Task: estimate the r2SCAN meta-GGA result for TiLuSbO6 [P312].
Answer: formation energy -2.81 eV per atom

Q: What does r2SCAN meta-GGA give for AlSrSi [P63/mmc]?
A: The formation energy is -0.46 eV per atom.

Q: What does r2SCAN meta-GGA give for Pb3TlMg3Tm [R-3m]?
A: The density is 8.48 g/cm³, the energy above competing phases is 60 meV/atom and the states at Fermi level is 0.32 per eV per atom.

Q: What does r2SCAN+rVV10 give for HfBr4 [P2/c]?
A: The magnetic moment is 0.00 μB per atom.

Task: estimate the r2SCAN meta-GGA result for Pd2BaAs4 [I4/mmm].
Answer: magnetic moment 0.00 μB per atom

Task: estimate the r2SCAN+rVV10 result for PaRbSe3 [P63/mmc].
Answer: calculated band gap 0.82 eV

Q: What does DFT (PBEsol) give for LiLa2NiO6 [R-3]?
A: The calculated band gap is 0.00 eV.

Task: estimate the HSE06 hybrid DFT result for Cu2Lu3Li7As6 [P-3m1].
Answer: calculated band gap 0.38 eV

Q: What does r2SCAN+rVV10 give for monoclinic HfO2?
A: The volume is 11.4 Å³ per atom.
Experiment gives it a volume of 11.53 Å³/atom (diffraction).

Q: What does DD-RSH-CAM with spin-orbit coupling give for In2TeCl6 [Fm-3m]?
A: The calculated band gap is 3.72 eV.

Q: What does r2SCAN+rVV10 give for NiLiO2 [C2/m] (remark: the magnetic order is undecided)?
A: The magnetic moment is 0.25 μB per atom.

Task: estimate the r2SCAN meta-GGA result for TiU2O6 [P2/c].
Answer: density 9.05 g/cm³, energy above competing phases 22 meV/atom and cohesive energy 7.17 eV/atom